DFT results

HSE06 gives a neutral phosphorus-site vacancy (site 1 of 2) in Ga2NP in P3m1, no. 156 (32-site supercell) (remark: doubtful) a net spin magnetization integrated over the cell of 0.994 μB.

PBE predicts that a neutral carbon self-interstitial in Ti2HfCN2 in P3m1, no. 156 (24-atom cell, chemical potentials of the pure elements) has an E_form of 5.23 eV.

PBE predicts that ZnGeAsP in I2_12_12_1, no. 24 (remark: doubtful) has a one-third of the trace of the high-frequency dielectric tensor of 14.59 and a direction-averaged n(0) of 3.820.

revTPSS predicts that a neutral lanthanum-site vacancy in LaIrSi3 in I4mm, no. 107 (25-atom cell, chemical potentials of the pure elements) (remark: doubtful: it includes the strain energy of another functional's geometry) has an E_form of 5.24 eV.

LDA predicts that an InGaO3(0001) slab in R-3, no. 148 (9.3-Å-thick slab) has a computed smallest valence-to-conduction band gap at the same k-point of 1.945 eV. In the lab, bulk InGaO3 (β-Ga2O3 type, C2/m) shows a band gap of 3.3 eV (approximate).

r²SCAN predicts that TiMoSi4 in P2/c, no. 13 has a N(E) within ~0.4 eV of E_F of 0.371 states/eV per atom.

revPBE gives a (10-11) slab of ordered Mg0.75Cd0.25 (roughly 7 Å in thickness, outermost Cd sites occupied by Au) an E_vac − E_F of 3.23 eV.

rSCAN predicts that an isolated sheet of ordered In0.5Ga0.5S0.5Se0.5 in R3m, no. 160 (1L) (remark: doubtful: it includes the strain energy of another functional's geometry) has a ΔE_f of -0.64 eV per atom.

PET-OMat-S (machine-learned potential) predicts that Sb substituting for Sn (site 1 of 2) in AuSn2 in Pbca (1 in 16) has an energy of substitution of 0.02 eV.

HSE06@PBE predicts that S substituting for Se in Ga2TeSe in P63mc (1 in 8) has a computed largest energy gap near the Fermi level of 1.102 eV and a computed HOMO-LUMO energy gap ΔE_HL of 1.102 eV. Measurements on GaTe0.5Se0.5 (alloy, monoclinic, C2/m) find a band gap of 1.8 eV (nanostructure, photoluminescence).

AM05 predicts that YSi2 in P6/mmm has a N(E) within ~0.4 eV of E_F of 0.536 states/eV per atom.

PBE gives the (010) surface of Ga2Al3As2Sb3 in Cm (6.4 Å film) a computed smallest valence-to-conduction band gap at the same k-point of 0.406 eV.

r2SCAN+D4 gives an isolated sheet of Sb2S3 in R-3m, no. 166 (1L) an EA of 5.01 eV.

LDA predicts that a (110) slab of ThSiO4 (approximately 13 Å thick) has a computed smallest valence-to-conduction band gap at the same k-point of 4.218 eV.

PBEsol gives a neutral P-on-Mo antisite in MoNiP2 in P-3m1 (under +0.8% of biaxial strain in the (0001) plane (on the ordered crystal's own axes), 36-atom cell) an average nearest-neighbor outward relaxation at the defect site of -0.044 angstrom and a maximum displacement of a host atom from its unrelaxed position of 0.131 angstrom.

PBE predicts that the (010) surface of Mo2NiB2 in Immm (9.0 Å film) (remark: doubtful: it includes the strain energy of another functional's geometry) has a surface formation energy of 2.97 J/m^2.

PBEsol predicts that a C49-TiSi2(100) slab (7.0-Å-thick slab) has a mean distance to the closest neighbouring atom of 2.465 angstrom, a slab thickness between the outermost nuclei of 5.380 angstrom and a shortest interatomic distance d_min of 2.417 angstrom.

PBEsol predicts that the (110) surface of CoRuAl2 in P4/mmm (4.1 Å film) has a computed bandgap of 0.00 eV.

HSE06@PBE predicts that a perovskite MgGeO3(001) slab (9.9-Å-thick slab) has an E_vac − E_VBM of 8.12 eV.

rev-vdW-DF2 predicts that Sb3GaSeS3Te2 in Cm has a computed bandgap of 0.26 eV.

HSE06 predicts that an InBNP(11-20) slab in R3m, no. 160 (8.5-Å-thick slab) has a computed smallest valence-to-conduction band gap at the same k-point of 0.908 eV.

PET-OMat-S (machine-learned potential) predicts that an AuCu3Sn4(010) slab in C2/m, no. 12 (6.4-Å-thick slab) has a surface formation energy of 0.74 J/m^2.

PBEsol predicts that Ti substituting for Nb (site 2 of 4) in Nb2AsP in P1 (1 in 12) has an energy of substitution of -0.03 eV.

PET-MAD-S 1.6 (machine-learned potential) gives a neutral aluminum self-interstitial in Ga2AlAs2Sb in P3m1, no. 156 (24-atom cell, chemical potentials of the pure elements) an E_form of 2.18 eV.